We ran an estimate of Ce³⁺'s light (PBEsol ΔSCF and a learned potential's force constants) on CaBiO2Cl (space group P2_1/m) and found that its estimated Stokes shift for trivalent cerium is 0.40 eV and its estimated FWHM of each of the two Ce³⁺ emission bands at room temperature is 266 meV.